Calculated properties

- Ba2SrAg(100) slab (Pnma), 4.2-Å-thick slab: PBEsol calculated bandgap 0.0 eV
- tantalum disulfide, arsenic at the sulfur position in a sheet, 7.14% As doping: PBEsol (remark: doubtful: the cells may differ in a second way, such as a distortion that only some of them made, so their differences needn't come from the stated change) WF 5.9 eV
- TiTaB3 (Cmcm), neutral boron vacancy (site 3 of 3), supercell of 50 atoms: PBEsol D(E) averaged from about 0.4 eV below to about 0.4 eV above EF 0.192 states/eV per atom
- CaSnZn2O4 (Pmm2): HSE06 V/N 16 Å³/atom
- In7GaAs7Sb (Cm), neutral interstitial gallium, supercell of 32 atoms: PBEsol calculated HOMO-LUMO energy gap ΔEHL 0.000 eV
- Hg2CuTi-type Mn2CoGa(110) slab, 6.0-Å-thick slab: HISS calculated bandgap 0.0 eV; vs observed: bulk Mn2CoGa (F-43m): band gap = 0 eV (metallic, no gap)
- TiCo2Sn(110) slab (P4/mmm), 4.3-Å-thick slab: LDA largest local magnetic moment (spin contribution) 0.000 Bohr magnetons
- MnPd14Cu (P4/mmm), platinum at the palladium position (site 4 of 5), substitution level 1/28: r²SCAN a-axis lattice constant 5.491 Å, unit-cell edge length c 7.817 Å, mean dopant-site bond length (CN = 12) 2.729 Å, volume change per atom 0.051 %